Relaxed structures from a DFT study of vanadium (V, which isn't a vacancy) on Zr's site in ZrSiO4 (I41/amd)

They can include metastable forms and reference structures, such as a clean host or a free molecule. Learned potentials proposed many of the starting structures, and made any amorphous part.

A periodic cell (O64Si16VZr15, charge +1), relaxed in r2SCAN:
96
Lattice="6.6226 -6.6226 5.988 6.6226 6.6226 5.988 -6.6226 -6.6226 5.988" pbc="T T T"
O -1.217 -1.656 2.664
O 1.217 -1.656 2.664
Si 0 -1.656 3.742
Zr 3.31 1.653 3.741
O 3.353 -2.879 4.177
O 3.352 -0.435 4.178
O 0 -2.874 4.819
O -0.001 -0.439 4.821
Zr 0 -4.976 5.231
Si 3.404 -1.657 5.245
O -4.536 -4.961 5.667
O -2.092 -4.968 5.659
O 2.092 -4.969 5.659
O 4.538 -4.962 5.667
O 4.537 1.647 5.668
O 2.093 1.655 5.66
O 2.184 -1.657 6.327
O 4.683 -1.657 6.3
Si -3.311 -4.968 6.736
Si 3.311 -4.968 6.735
Zr 0.001 -1.658 6.726
V 6.623 -1.651 6.734
Si 3.312 1.655 6.737
Zr 6.622 4.968 6.744
O 0.001 -6.188 7.149
O 6.623 -6.098 7.146
O 6.623 2.785 7.145
O 0 -3.742 7.162
O 6.623 -3.599 7.169
O 6.622 0.282 7.17
O -3.31 -6.188 7.812
O 3.311 -6.187 7.812
O -3.318 -3.742 7.804
O 3.32 -3.743 7.803
O 3.319 0.428 7.804
O 3.311 2.875 7.813
Zr -3.302 -8.278 8.242
Zr 3.303 -8.279 8.239
Si 0 -4.97 8.226
Si 6.623 -4.876 8.226
Zr 3.313 -1.658 8.241
Si 6.622 1.564 8.225
O -1.218 -1.655 8.649
O 1.217 -1.656 8.649
O 5.442 -1.657 8.566
O 7.802 -1.657 8.564
O -1.212 -8.277 8.686
O 1.212 -8.278 8.686
O -1.214 -4.984 9.309
O 1.215 -4.984 9.309
O 5.402 -4.927 9.295
O 7.845 -4.927 9.295
O 5.402 1.614 9.294
O 7.843 1.614 9.293
Zr 3.312 -4.97 9.729
Si 0 -1.656 9.73
Si 6.623 -1.656 9.694
Zr 3.314 1.656 9.73
Zr 9.932 1.655 9.731
Si 0 -8.279 9.766
O 3.271 -9.5 10.165
O 3.272 -7.058 10.166
O 3.326 -2.872 10.152
O 9.918 -2.872 10.151
O 3.327 -0.442 10.152
O 9.918 -0.442 10.151
O 0 -2.874 10.81
O 6.624 -2.869 10.774
O 0.001 -0.438 10.81
O 6.624 -0.444 10.774
O 0 -9.461 10.892
O 0 -7.1 10.896
Zr 0.001 -11.587 11.22
Si 3.22 -8.279 11.234
Zr 0 -4.968 11.22
Zr 6.624 -4.96 11.218
Si 3.314 -1.657 11.234
Si 9.932 -1.657 11.234
O 4.531 -4.967 11.647
O 2.085 -4.976 11.656
O 1.94 -8.28 12.289
O 4.44 -8.28 12.315
O 2.086 -1.657 12.3
O 4.533 -1.657 12.31
O 8.713 -1.657 12.31
O 11.16 -1.656 12.298
Si 3.311 -4.968 12.724
Zr 6.623 -1.655 12.724
O 6.623 -6.193 13.149
O 6.623 -3.746 13.137
O 3.304 -6.194 13.791
O 3.312 -3.749 13.801
Zr 3.309 -8.28 14.229
Si 6.623 -4.965 14.214
O 5.408 -4.953 15.296
O 7.838 -4.952 15.296

A periodic cell (O64Si16VZr15, charge -1, atomic moments summing to 1.9 μB), relaxed in r2SCAN with forces of up to 0.18 eV/Å left:
96
Lattice="6.6226 -6.6226 5.988 6.6226 6.6226 5.988 -6.6226 -6.6226 5.988" pbc="T T T"
O -1.224 -1.658 2.673
O 1.225 -1.658 2.675
Si 0 -1.651 3.738
Zr 3.309 1.653 3.741
O 3.351 -2.874 4.17
O 3.331 -0.438 4.178
O 0 -2.863 4.823
O 0 -0.429 4.804
Zr 0.001 -4.961 5.241
Si 3.375 -1.659 5.258
O -4.519 -4.989 5.655
O -2.086 -4.965 5.671
O 2.088 -4.965 5.669
O 4.52 -4.989 5.654
O 2.088 1.655 5.663
O 4.526 1.668 5.66
O 2.123 -1.661 6.307
O 4.582 -1.668 6.339
Si -3.312 -4.973 6.735
Si 3.312 -4.973 6.735
Zr 0 -1.649 6.734
Si 3.311 1.657 6.734
Zr 6.625 4.979 6.725
V 6.624 -1.551 6.888
O 0.002 -6.175 7.15
O 6.624 -3.711 7.115
O 6.622 -6.173 7.178
O 0.001 -3.743 7.174
O 6.622 0.46 7.164
O 6.623 2.887 7.163
O -3.319 -6.192 7.81
O 3.319 -6.191 7.81
O -3.303 -3.758 7.811
O 3.304 -3.759 7.811
O 3.328 0.438 7.802
O 3.304 2.877 7.807
Zr -3.301 -8.28 8.239
Zr 3.301 -8.278 8.245
Si 0.001 -4.971 8.239
Si 6.623 -4.907 8.204
Zr 3.34 -1.659 8.214
Si 6.623 1.668 8.238
O 1.222 -1.655 8.65
O -1.216 -8.221 8.651
O 1.217 -8.224 8.651
O -1.222 -1.655 8.651
O 5.41 -1.636 8.666
O 7.834 -1.633 8.664
O -1.219 -4.995 9.308
O 1.221 -4.994 9.308
O 5.406 -4.933 9.298
O 7.84 -4.934 9.299
O 5.402 1.673 9.313
O 7.843 1.673 9.313
Si 0 -8.302 9.75
Zr 3.315 -4.968 9.731
Si 0 -1.666 9.728
Si 6.623 -1.643 9.737
Zr 3.298 1.65 9.732
Zr 9.945 1.65 9.727
O 3.274 -9.498 10.159
O 3.292 -7.059 10.167
O 3.317 -2.878 10.152
O 9.927 -2.878 10.153
O 3.329 -0.44 10.153
O 9.918 -0.44 10.153
O -0.003 -9.655 10.58
O -0.001 -2.896 10.792
O 6.625 -2.864 10.81
O 0 -0.453 10.811
O 6.623 -0.426 10.811
O 0.001 -7.13 10.87
Zr 0.003 -11.552 11.227
Si 3.249 -8.282 11.245
Zr 0.001 -5.022 11.244
Zr 6.621 -4.959 11.216
Si 3.314 -1.659 11.224
Si 9.931 -1.658 11.224
O 2.097 -4.954 11.649
O 4.534 -4.967 11.652
O 2.042 -8.292 12.326
O 4.5 -8.284 12.296
O 2.096 -1.657 12.296
O 4.534 -1.659 12.298
O 8.714 -1.658 12.301
O 11.15 -1.657 12.297
Si 3.312 -4.965 12.723
Zr 6.622 -1.649 12.742
O 6.624 -6.19 13.117
O 6.623 -3.748 13.167
O 3.294 -6.186 13.79
O 3.32 -3.745 13.796
Zr 3.282 -8.28 14.201
Si 6.623 -4.991 14.218
O 5.385 -5.052 15.26
O 7.861 -5.049 15.26

A periodic cell (O64Si16VZr15, charge -3), relaxed in r2SCAN with forces of up to 0.18 eV/Å left:
96
Lattice="6.6226 -6.6226 5.988 6.6226 6.6226 5.988 -6.6226 -6.6226 5.988" pbc="T T T"
O -1.224 -1.649 2.679
O 1.226 -1.649 2.681
Si 0 -1.658 3.74
Zr 3.322 1.667 3.744
O 3.324 -2.862 4.178
O 3.342 -0.428 4.165
O -0.001 -2.883 4.797
O 0 -0.444 4.817
Zr 0 -4.971 5.227
Si 3.361 -1.639 5.261
O -4.523 -4.983 5.662
O -2.09 -4.963 5.669
O 2.091 -4.963 5.669
O 4.523 -4.981 5.66
O 2.09 1.654 5.671
O 4.52 1.686 5.655
O 2.1 -1.644 6.293
O 4.555 -1.622 6.338
Si -3.313 -4.969 6.736
Si 3.314 -4.968 6.735
Zr -0.002 -1.649 6.739
Si 3.314 1.663 6.735
Zr 6.623 4.956 6.726
V 6.624 -1.77 6.931
O 0.002 -3.744 7.127
O 6.625 0.429 7.101
O -0.001 -6.177 7.191
O 6.623 -6.216 7.173
O 6.624 -3.802 7.158
O 6.622 2.88 7.191
O -3.3 -6.189 7.805
O 3.302 -6.189 7.804
O -3.335 -3.757 7.806
O 3.334 -3.757 7.805
O 3.304 0.459 7.816
O 3.318 2.884 7.803
Zr -3.298 -8.278 8.24
Zr 3.3 -8.278 8.245
Si 6.623 -4.99 8.235
Si 0 -4.932 8.235
Zr 3.361 -1.651 8.207
Si 6.624 1.605 8.203
O -1.218 -8.333 8.645
O 1.219 -8.329 8.647
O -1.223 -1.657 8.66
O 1.222 -1.657 8.657
O 5.375 -1.625 8.724
O 7.867 -1.624 8.719
O 5.406 -4.988 9.315
O 7.841 -4.992 9.315
O -1.241 -4.86 9.269
O 1.241 -4.865 9.269
O 5.407 1.624 9.296
O 7.839 1.629 9.298
Si 0 -8.26 9.748
Zr 3.305 -4.956 9.732
Si 6.623 -1.653 9.74
Si 0 -1.644 9.73
Zr 3.312 1.662 9.73
Zr 9.935 1.661 9.727
O 3.3 -9.485 10.167
O 3.284 -7.05 10.155
O 3.318 -2.867 10.162
O 9.923 -2.867 10.161
O 3.292 -0.42 10.168
O 9.949 -0.42 10.168
O -0.005 -6.877 10.525
O 0 -9.456 10.825
O 0.002 -2.861 10.81
O 6.626 -2.885 10.803
O 0.001 -0.414 10.791
O 6.626 -0.443 10.832
Si 3.263 -8.262 11.249
Zr 0 -5.01 11.239
Zr 6.62 -4.965 11.233
Si 3.31 -1.646 11.226
Si 9.935 -1.646 11.226
Zr 0.001 -11.512 11.258
O 2.103 -4.938 11.643
O 4.532 -4.967 11.66
O 4.523 -8.267 12.283
O 2.068 -8.245 12.324
O 2.099 -1.653 12.304
O 11.147 -1.654 12.301
O 4.532 -1.646 12.293
O 8.716 -1.648 12.297
Si 3.309 -4.959 12.724
Zr 6.622 -1.658 12.741
O 6.624 -3.751 13.138
O 6.624 -6.177 13.163
O 3.318 -6.164 13.804
O 3.305 -3.738 13.792
Zr 3.262 -8.273 14.193
Si 6.623 -4.953 14.227
O 5.402 -4.936 15.291
O 7.843 -4.935 15.291

A periodic cell (O64Si16VZr15, charge -3, atomic moments summing to 3.5 μB), relaxed in r2SCAN with forces of up to 0.22 eV/Å left:
96
Lattice="6.6226 -6.6226 5.988 6.6226 6.6226 5.988 -6.6226 -6.6226 5.988" pbc="T T T"
O -1.221 -1.655 2.671
O 1.221 -1.654 2.671
Si 0 -1.656 3.734
Zr 3.317 1.657 3.739
O 3.32 -2.868 4.159
O 3.32 -0.444 4.164
O 0 -2.875 4.801
O 0 -0.44 4.804
Zr 0 -4.968 5.23
Si 3.34 -1.658 5.253
O -4.526 -4.978 5.661
O -2.087 -4.961 5.673
O 2.086 -4.961 5.675
O 4.527 -4.977 5.66
O 2.086 1.654 5.674
O 4.526 1.669 5.661
O 2.076 -1.66 6.288
O 4.517 -1.659 6.34
Si -3.314 -4.967 6.733
Si 3.315 -4.966 6.733
Zr 0 -1.655 6.732
Si 3.314 1.656 6.734
Zr 6.623 4.968 6.719
V 6.624 -1.657 7.038
O 6.623 -3.775 7.138
O 0.001 -3.741 7.142
O 6.623 0.464 7.134
O 0 -6.176 7.169
O 6.622 -6.213 7.179
O 6.622 2.9 7.182
O -3.314 -6.194 7.793
O 3.315 -6.192 7.794
O -3.314 -3.752 7.803
O 3.315 -3.753 7.805
O 3.314 0.439 7.801
O 3.316 2.879 7.799
Zr -3.3 -8.279 8.24
Zr 3.301 -8.278 8.245
Si 6.623 -4.963 8.219
Si 0.001 -4.949 8.232
Zr 3.354 -1.657 8.209
Si 6.623 1.647 8.22
O -1.22 -8.277 8.624
O 1.22 -8.276 8.623
O -1.221 -1.654 8.65
O 1.221 -1.655 8.65
O 5.358 -1.654 8.782
O 7.889 -1.654 8.782
O 5.411 -4.968 9.308
O 7.836 -4.969 9.308
O -1.229 -4.912 9.276
O 1.232 -4.913 9.275
O 5.411 1.647 9.309
O 7.835 1.649 9.309
Si 0 -8.278 9.728
Zr 3.307 -4.966 9.728
Si 0 -1.655 9.727
Zr 3.305 1.652 9.73
Zr 9.94 1.652 9.728
Si 6.623 -1.656 9.778
O 3.302 -9.492 10.148
O 3.303 -7.065 10.153
O 3.29 -2.878 10.162
O 9.955 -2.877 10.162
O 3.291 -0.438 10.166
O 9.955 -0.437 10.165
O 0.001 -9.594 10.62
O 0.002 -6.96 10.617
O 0 -2.878 10.799
O 6.623 -2.88 10.844
O 0.001 -0.437 10.803
O 6.624 -0.436 10.848
Zr 0.001 -11.519 11.232
Si 3.284 -8.28 11.239
Zr 0 -5.038 11.229
Zr 6.621 -4.968 11.22
Si 3.304 -1.659 11.224
Si 9.942 -1.658 11.223
O 2.096 -4.953 11.649
O 4.535 -4.968 11.66
O 2.107 -8.281 12.327
O 4.548 -8.282 12.275
O 2.093 -1.661 12.305
O 4.529 -1.66 12.29
O 8.718 -1.66 12.291
O 11.153 -1.66 12.306
Si 3.308 -4.966 12.721
Zr 6.622 -1.657 12.748
O 6.622 -6.192 13.126
O 6.623 -3.758 13.163
O 3.309 -6.184 13.788
O 3.307 -3.742 13.786
Zr 3.27 -8.279 14.196
Si 6.623 -4.989 14.221
O 5.395 -5.027 15.267
O 7.852 -5.027 15.266

A periodic cell (O64Si16VZr15, charge -2, atomic moments summing to 2.7 μB), relaxed in r2SCAN with forces of up to 0.21 eV/Å left:
96
Lattice="6.6226 -6.6226 5.988 6.6226 6.6226 5.988 -6.6226 -6.6226 5.988" pbc="T T T"
O -1.225 -1.659 2.672
O 1.225 -1.658 2.673
Si 0 -1.657 3.734
Zr 3.319 1.659 3.739
O 3.32 -2.874 4.158
O 3.319 -0.438 4.159
O 0 -2.877 4.804
O 0 -0.436 4.801
Zr 0 -4.968 5.237
Si 3.338 -1.657 5.25
O -4.519 -4.979 5.653
O -2.087 -4.963 5.67
O 2.088 -4.964 5.669
O 4.52 -4.978 5.653
O 2.087 1.65 5.668
O 4.52 1.667 5.654
O 2.074 -1.657 6.284
O 4.515 -1.658 6.336
Si -3.313 -4.968 6.734
Si 3.314 -4.968 6.733
Zr -0.001 -1.653 6.737
Si 3.313 1.655 6.733
Zr 6.624 4.966 6.717
V 6.628 -1.656 7.041
O 6.626 -3.777 7.138
O 0.001 -3.743 7.145
O 6.625 0.465 7.139
O 0.001 -6.176 7.171
O 6.623 -6.214 7.186
O 6.622 2.9 7.184
O -3.316 -6.192 7.801
O 3.316 -6.191 7.801
O -3.312 -3.757 7.81
O 3.311 -3.758 7.81
O 3.315 0.444 7.808
O 3.313 2.877 7.801
Zr -3.301 -8.281 8.23
Zr 3.302 -8.279 8.235
Si 0 -4.95 8.236
Si 6.624 -4.961 8.222
Zr 3.357 -1.657 8.2
Si 6.623 1.649 8.223
O -1.222 -8.274 8.625
O 1.222 -8.273 8.625
O -1.224 -1.655 8.651
O 1.224 -1.655 8.651
O 5.354 -1.657 8.782
O 7.892 -1.657 8.783
O 5.405 -4.964 9.311
O 7.841 -4.965 9.312
O -1.236 -4.919 9.278
O 1.237 -4.92 9.279
O 5.404 1.653 9.311
O 7.841 1.655 9.312
Si 0 -8.278 9.731
Zr 3.307 -4.963 9.729
Si 0 -1.657 9.728
Zr 3.303 1.65 9.728
Zr 9.942 1.651 9.726
Si 6.622 -1.657 9.775
O 3.303 -9.498 10.147
O 3.304 -7.06 10.148
O 3.294 -2.883 10.161
O 9.952 -2.883 10.161
O 3.294 -0.429 10.163
O 9.952 -0.43 10.163
O 0 -9.603 10.612
O 0 -6.963 10.628
O 0 -2.881 10.799
O 6.623 -2.882 10.844
O 0 -0.434 10.802
O 6.623 -0.431 10.844
Zr 0.001 -11.519 11.24
Si 3.285 -8.279 11.236
Zr 0 -5.041 11.239
Zr 6.62 -4.968 11.228
Si 3.306 -1.657 11.22
Si 9.94 -1.657 11.22
O 2.103 -4.955 11.641
O 4.535 -4.972 11.657
O 2.107 -8.281 12.322
O 4.548 -8.28 12.272
O 2.094 -1.657 12.301
O 4.53 -1.656 12.287
O 8.717 -1.657 12.288
O 11.15 -1.658 12.302
Si 3.309 -4.967 12.721
Zr 6.622 -1.657 12.746
O 6.624 -6.19 13.13
O 6.624 -3.756 13.165
O 3.306 -6.179 13.796
O 3.31 -3.745 13.79
Zr 3.267 -8.278 14.189
Si 6.623 -4.986 14.224
O 5.387 -5.025 15.267
O 7.859 -5.024 15.267

A periodic cell (O64Si16VZr15, atomic moments summing to 0.9 μB), relaxed in r2SCAN with forces of up to 0.12 eV/Å left:
96
Lattice="6.6226 -6.6226 5.988 6.6226 6.6226 5.988 -6.6226 -6.6226 5.988" pbc="T T T"
O -1.218 -1.652 2.664
O 1.218 -1.652 2.664
Si 0 -1.653 3.741
Zr 3.31 1.656 3.741
O 3.329 -2.873 4.172
O 3.329 -0.433 4.173
O 0 -2.871 4.818
O -0.001 -0.434 4.818
Zr 0 -4.969 5.229
Si 3.372 -1.653 5.249
O -4.526 -4.973 5.662
O -2.086 -4.966 5.662
O 2.086 -4.967 5.662
O 4.526 -4.973 5.663
O 2.087 1.66 5.662
O 4.526 1.666 5.663
O 2.136 -1.653 6.316
O 4.603 -1.653 6.316
Si -3.307 -4.969 6.735
Si 3.307 -4.969 6.736
Zr 0.001 -1.654 6.737
V 6.623 -1.651 6.738
Si 3.308 1.662 6.736
Zr 6.622 4.969 6.733
O 0 -6.19 7.152
O 6.623 -6.14 7.155
O 0 -3.745 7.168
O 6.623 -3.671 7.155
O 6.623 0.363 7.165
O 6.623 2.833 7.153
O -3.309 -6.19 7.808
O 3.309 -6.19 7.808
O -3.302 -3.751 7.809
O 3.302 -3.75 7.809
O 3.303 0.444 7.809
O 3.309 2.883 7.809
Zr -3.305 -8.275 8.246
Zr 3.305 -8.276 8.242
Si 0 -4.973 8.233
Si 6.623 -4.903 8.221
Zr 3.33 -1.653 8.215
Si 6.623 1.598 8.221
O 5.437 -1.657 8.569
O 7.807 -1.657 8.567
O -1.213 -8.274 8.69
O 1.213 -8.274 8.69
O -1.222 -1.652 8.653
O 1.221 -1.652 8.653
O -1.216 -4.993 9.313
O 1.216 -4.993 9.313
O 5.403 -4.947 9.298
O 7.842 -4.947 9.298
O 5.404 1.645 9.3
O 7.842 1.645 9.3
Zr 3.312 -4.967 9.728
Si 0 -1.653 9.729
Si 6.623 -1.654 9.686
Zr 3.314 1.659 9.729
Zr 9.932 1.66 9.73
Si 0.001 -8.275 9.775
O 3.337 -2.87 10.147
O 9.907 -2.87 10.147
O 3.339 -0.437 10.147
O 9.906 -0.437 10.146
O 3.296 -9.495 10.159
O 3.296 -7.056 10.16
O 0 -2.876 10.804
O 6.623 -2.866 10.772
O 0 -0.432 10.806
O 6.623 -0.44 10.77
O 0 -9.46 10.892
O 0 -7.092 10.895
Zr 0 -11.568 11.245
Si 3.251 -8.276 11.237
Zr 0 -4.983 11.245
Zr 6.624 -4.959 11.215
Si 3.32 -1.654 11.225
Si 9.926 -1.653 11.225
O 2.097 -4.957 11.651
O 4.537 -4.962 11.65
O 2.02 -8.276 12.304
O 4.487 -8.276 12.304
O 2.094 -1.654 12.293
O 4.536 -1.654 12.307
O 8.709 -1.654 12.307
O 11.153 -1.653 12.292
Si 3.316 -4.961 12.723
Zr 6.624 -1.653 12.725
O 6.623 -3.74 13.141
O 6.623 -6.182 13.154
O 3.32 -6.179 13.797
O 3.314 -3.74 13.797
Zr 3.293 -8.277 14.202
Si 6.623 -4.956 14.222
O 5.407 -4.939 15.3
O 7.839 -4.939 15.3

A periodic cell (O64Si16VZr15, atomic moments summing to 1 μB), relaxed in r2SCAN with forces of up to 0.11 eV/Å left:
96
Lattice="6.6226 -6.6226 5.988 6.6226 6.6226 5.988 -6.6226 -6.6226 5.988" pbc="T T T"
O -1.225 -1.66 2.671
O 1.225 -1.66 2.671
Si 0 -1.651 3.736
Zr 3.304 1.65 3.741
O 3.384 -2.875 4.184
O 3.359 -0.435 4.189
O 0 -2.862 4.824
O 0 -0.43 4.806
Zr 0 -4.961 5.243
Si 3.427 -1.656 5.263
O -4.527 -4.985 5.656
O -2.089 -4.963 5.667
O 2.089 -4.963 5.667
O 4.527 -4.985 5.656
O 2.094 1.654 5.661
O 4.537 1.658 5.666
O 2.177 -1.659 6.319
O 4.671 -1.653 6.346
Si -3.315 -4.971 6.735
Si 3.315 -4.971 6.735
Zr 0.001 -1.653 6.719
Si 3.315 1.655 6.737
Zr 6.622 4.985 6.733
V 6.624 -1.529 6.911
O 0 -6.171 7.143
O 6.623 -3.629 7.115
O 6.623 2.843 7.145
O 6.623 -6.129 7.169
O 0 -3.736 7.171
O 6.623 0.386 7.173
O -3.32 -6.187 7.814
O 3.32 -6.188 7.815
O -3.318 -3.748 7.806
O 3.318 -3.747 7.806
O 3.342 0.427 7.799
O 3.303 2.875 7.813
Zr -3.294 -8.277 8.247
Zr 3.294 -8.278 8.244
Si 0 -4.968 8.232
Si 6.623 -4.862 8.197
Zr 3.318 -1.657 8.236
Si 6.623 1.644 8.239
O -1.218 -1.654 8.643
O 1.218 -1.654 8.643
O 5.437 -1.637 8.626
O 7.809 -1.637 8.626
O -1.212 -8.217 8.655
O 1.213 -8.217 8.655
O -1.217 -4.992 9.308
O 1.217 -4.992 9.309
O 5.407 -4.912 9.291
O 7.839 -4.912 9.291
O 5.401 1.655 9.305
O 7.845 1.655 9.305
Zr 3.318 -4.972 9.728
Si 0 -1.666 9.727
Si 6.623 -1.645 9.741
Zr 3.299 1.652 9.732
Zr 9.947 1.652 9.733
Si 0 -8.312 9.753
O 3.239 -9.497 10.172
O 3.265 -7.058 10.176
O 3.319 -2.877 10.152
O 9.927 -2.877 10.152
O 3.336 -0.445 10.151
O 9.91 -0.445 10.151
O -0.001 -9.671 10.572
O 0 -2.895 10.794
O 6.623 -2.863 10.806
O 0.001 -0.459 10.816
O 6.623 -0.427 10.804
O 0.001 -7.154 10.903
Zr 0 -11.573 11.209
Zr 0 -5.005 11.218
Zr 6.624 -4.957 11.212
Si 3.313 -1.659 11.231
Si 9.933 -1.659 11.231
Si 3.197 -8.279 11.252
O 4.53 -4.969 11.649
O 2.086 -4.965 11.654
O 1.951 -8.275 12.333
O 4.446 -8.282 12.307
O 2.092 -1.659 12.301
O 4.533 -1.66 12.305
O 8.713 -1.66 12.304
O 11.154 -1.658 12.3
Si 3.309 -4.968 12.725
Zr 6.624 -1.647 12.748
O 6.623 -6.197 13.111
O 6.623 -3.752 13.163
O 3.28 -6.195 13.787
O 3.321 -3.748 13.801
Zr 3.305 -8.281 14.224
Si 6.623 -4.997 14.213
O 5.384 -5.069 15.255
O 7.862 -5.068 15.256

A periodic cell (O64Si16VZr15, charge -2, atomic moments summing to 2.7 μB), relaxed in r2SCAN with forces of up to 0.26 eV/Å left:
96
Lattice="6.6226 -6.6226 5.988 6.6226 6.6226 5.988 -6.6226 -6.6226 5.988" pbc="T T T"
O -1.218 -1.663 2.669
O 1.233 -1.667 2.678
Si 0.005 -1.665 3.735
Zr 3.324 1.647 3.738
O 3.335 -2.881 4.162
O 3.337 -0.448 4.162
O -0.002 -2.889 4.8
O 0.004 -0.442 4.8
Zr 0.007 -4.98 5.226
Si 3.347 -1.664 5.258
O -4.511 -4.98 5.652
O -2.079 -4.977 5.665
O 2.094 -4.97 5.666
O 4.526 -4.99 5.652
O 2.095 1.643 5.664
O 4.526 1.659 5.653
O 2.07 -1.665 6.274
O 4.51 -1.663 6.362
Si -3.304 -4.975 6.731
Si 3.319 -4.977 6.732
Zr 0.011 -1.663 6.737
Si 3.318 1.648 6.732
Zr 6.63 4.96 6.726
V 6.754 -1.675 6.879
O 0.008 -3.756 7.143
O 6.655 -3.789 7.123
O 6.659 0.455 7.117
O 0.006 -6.187 7.168
O 6.626 -6.221 7.181
O 6.621 2.891 7.182
O -3.306 -6.199 7.8
O 3.319 -6.201 7.798
O -3.303 -3.764 7.807
O 3.309 -3.77 7.811
O 3.303 0.441 7.811
O 3.324 2.872 7.798
Zr -3.298 -8.288 8.232
Zr 3.312 -8.287 8.235
Si 0.005 -4.961 8.233
Si 6.635 -4.966 8.216
Zr 3.363 -1.666 8.204
Si 6.635 1.631 8.211
O -1.218 -8.293 8.614
O 1.23 -8.294 8.628
O 1.22 -1.664 8.645
O -1.227 -1.663 8.658
O 7.855 -1.666 8.732
O 5.295 -1.665 8.85
O 5.415 -4.96 9.303
O 7.851 -4.977 9.307
O -1.23 -4.925 9.278
O 1.238 -4.938 9.281
O 5.413 1.621 9.299
O 7.851 1.648 9.303
Si 0.001 -8.285 9.719
Zr 3.315 -4.967 9.725
Si 0.002 -1.663 9.726
Zr 3.313 1.639 9.725
Zr 9.944 1.649 9.727
Si 6.609 -1.664 9.753
O 3.323 -9.507 10.149
O 3.318 -7.068 10.148
O 3.261 -2.898 10.171
O 9.94 -2.889 10.157
O 3.26 -0.43 10.172
O 9.938 -0.439 10.156
O -0.007 -6.977 10.63
O -0.011 -9.569 10.666
O 0.007 -2.884 10.801
O 6.651 -2.888 10.837
O 0.008 -0.44 10.799
O 6.654 -0.441 10.837
Zr 0.009 -11.53 11.243
Si 3.32 -8.287 11.232
Zr 0.009 -5.038 11.239
Zr 6.63 -4.973 11.22
Si 3.301 -1.664 11.218
Si 9.94 -1.663 11.218
O 2.111 -4.97 11.639
O 4.544 -4.977 11.653
O 2.146 -8.288 12.326
O 4.569 -8.285 12.276
O 2.099 -1.665 12.313
O 4.536 -1.663 12.273
O 8.727 -1.665 12.297
O 11.156 -1.663 12.292
Si 3.318 -4.976 12.718
Zr 6.629 -1.665 12.731
O 6.631 -6.196 13.134
O 6.628 -3.762 13.153
O 3.32 -6.187 13.795
O 3.318 -3.754 13.787
Zr 3.271 -8.288 14.195
Si 6.629 -4.986 14.218
O 5.397 -5.013 15.268
O 7.857 -4.999 15.274

A periodic cell (O64Si16VZr15, charge -2, atomic moments summing to 2.7 μB), relaxed in r2SCAN with forces of up to 0.29 eV/Å left:
96
Lattice="6.6226 -6.6226 5.988 6.6226 6.6226 5.988 -6.6226 -6.6226 5.988" pbc="T T T"
O -1.223 -1.657 2.679
O 1.225 -1.657 2.681
Si 0 -1.653 3.744
Zr 3.311 1.662 3.743
O 3.337 -2.867 4.169
O 3.313 -0.433 4.166
O -0.001 -2.874 4.812
O 0 -0.426 4.802
Zr 0.001 -4.972 5.234
Si 3.331 -1.648 5.261
O -4.516 -4.977 5.656
O -2.086 -4.962 5.67
O 2.087 -4.961 5.67
O 4.517 -4.979 5.656
O 2.088 1.656 5.668
O 4.523 1.664 5.661
O 2.066 -1.66 6.286
O 4.503 -1.628 6.358
Si -3.31 -4.965 6.736
Si 3.311 -4.964 6.736
Zr 0 -1.649 6.748
V 6.631 -1.531 6.653
Si 3.312 1.658 6.737
Zr 6.624 4.978 6.729
O 6.625 -3.765 7.096
O 6.626 0.495 7.128
O 0 -6.177 7.158
O 6.623 -6.206 7.193
O 0.001 -3.747 7.163
O 6.622 2.913 7.181
O -3.317 -6.188 7.805
O 3.317 -6.188 7.804
O -3.295 -3.757 7.816
O 3.296 -3.758 7.816
O 3.308 0.451 7.816
O 3.31 2.884 7.803
Zr -3.304 -8.276 8.238
Zr 3.306 -8.275 8.24
Si 0.001 -4.965 8.237
Si 6.624 -4.926 8.205
Zr 3.374 -1.652 8.215
Si 6.623 1.666 8.225
O -1.222 -8.244 8.62
O 1.224 -8.243 8.621
O -1.226 -1.653 8.658
O 1.223 -1.653 8.657
O 5.325 -1.668 8.812
O 7.905 -1.671 8.792
O -1.224 -4.968 9.298
O 1.225 -4.969 9.299
O 5.407 -4.938 9.302
O 7.84 -4.94 9.302
O 5.403 1.662 9.308
O 7.843 1.665 9.309
Si 0 -8.297 9.709
Zr 3.315 -4.96 9.731
Si -0.001 -1.659 9.729
Si 6.621 -1.659 9.741
Zr 3.301 1.654 9.731
Zr 9.944 1.654 9.73
O 3.291 -9.491 10.157
O 3.314 -7.055 10.154
O 3.266 -2.888 10.176
O 9.972 -2.888 10.174
O 3.282 -0.424 10.173
O 9.956 -0.426 10.171
O 0 -9.629 10.577
O -0.002 -7.063 10.741
O 0 -2.889 10.797
O 6.625 -2.875 10.845
O 0 -0.443 10.812
O 6.627 -0.43 10.83
Zr 0.001 -11.541 11.243
Si 3.297 -8.271 11.246
Zr 0 -5.018 11.246
Zr 6.622 -4.955 11.222
Si 3.299 -1.655 11.225
Si 9.945 -1.655 11.224
O 2.1 -4.959 11.648
O 4.534 -4.965 11.657
O 2.123 -8.252 12.342
O 4.558 -8.283 12.275
O 2.091 -1.651 12.312
O 4.525 -1.654 12.289
O 8.722 -1.655 12.291
O 11.154 -1.651 12.31
Si 3.311 -4.965 12.725
Zr 6.622 -1.652 12.72
O 6.623 -6.183 13.126
O 6.624 -3.747 13.174
O 3.312 -6.172 13.803
O 3.312 -3.739 13.792
Zr 3.247 -8.274 14.204
Si 6.623 -4.986 14.226
O 5.386 -5.035 15.268
O 7.859 -5.034 15.269
